{"formula": "cinnabar-type cadmium(II) telluride", "sg": "P3_121, trigonal", "xc": "Stillinger-Weber (force field)", "average volume per atom [A^3/atom]": 32, "experiment": "CdTe (F-43m): volume = 34.01 Å³/atom (diffraction)"}
{"formula": "cubic CaZrO3", "sg": "Pm-3m", "xc": "optB88-vdW", "average volume per atom [A^3/atom]": 14, "experiment": "volume = 12.99 Å³/atom (diffraction)"}